1. BiSbSeTe2, sheet, +3% uniaxial strain in its plane, at right angles to a shortest lattice vector: PBEsol ionization energy 5.2 eV
2. L10 ZnPd [P4/mmm]: PBE resistivity times mean free path, ρλ (in the basal plane) 15.34 10⁻¹⁶ Ω m², resistivity times mean free path, ρλ (along c) 7.575 10⁻¹⁶ Ω m²
3. rhombohedral Bi [R-3m], +3% shear strain between [1-100] and [0001]: revPBE+D3(BJ) (remark: doubtful: the k-mesh, or the interpolation on it, may be too coarse) density of states within about 0.2 eV of the Fermi level 0.067 states/eV per atom
4. In7AlAs8 [#25], +1.5% biaxial strain in the (001) plane: WC energy relative to the unstrained cell 2.662 meV/atom, mean in-plane stress, positive in tension 1.010 GPa
5. alpha-cristobalite silica, +2% uniaxial strain along [110]: HSE06@PBE calculated smallest direct gap 7.271 eV; vs measured: unstrained SiO2 (P42/mnm): optical gap = 8.75 eV (single crystal, 290 K, optical absorption threshold)
6. SrAl2GeO6 [P4/mmm], at 2 GPa: revPBE density of states within about 0.2 eV of the Fermi level 0.682 states/eV per atom
7. HfZr4N5 [#166], +1% biaxial strain in the (0001) plane: PBE lattice constant a 3.274 Å, lattice constant c 39.37 Å, density 8.361 g/cm³, mean distance to the nearest neighbour 2.289 Å, shortest distance from Zr to its first shell of neighbours 2.297 Å, longest distance from Zr to its first shell of neighbours 2.337 Å
8. Zn2AsBr [P3m1]: PBEsol density 4.763 g/cm³, mean distance to the nearest neighbour 2.433 Å, lattice constant a 4.103 Å, lattice constant c 6.830 Å, mean distance from the Zn site to its first shell of neighbours 2.496 Å
9. gamma-GaSe [R3m], +2% biaxial strain in the (0001) plane: PBE+D3 (remark: doubtful: the gap is so narrow that the bands may be inverted) electron effective mass 0.07 electron masses; vs measured: unstrained GaSe (phase not stated): electron mass = 0.17 m_e (in the basal plane, direct-gap conduction band minimum)
10. Sc2GaAlO6 [P-6m2], -2.25% uniaxial strain along [1-100]: B3LYP calculated smallest direct gap 5.518 eV
11. W4S5Se3 [#156]: LDA (remark: doubtful) electron effective mass 0.39 electron masses
12. BePbCTe [I212121]: PET-MAD-S 1.6 (machine-learned potential) formation energy 0.6 eV per atom
13. Cu3TeS3Cl [R3m], +3% biaxial strain in the (0001) plane, other dimensions held: r2SCAN electron effective mass 0.36 electron masses
14. BaSrMn2O6 [#123]: PBEsol (remark: not the ground state) magnetic moment 0.6 μB per atom
15. carbon (C), two-dimensional structure, +3% uniaxial strain along a shortest lattice vector, other dimensions held: GFN1-xTB (tight binding) lowest optical phonon at the zone centre (negative if imaginary) 782.2 cm⁻¹
16. WVO4 [#65]: r2SCAN (remark: doubtful: it includes the strain energy of another functional's geometry) formation energy -2.4 eV per atom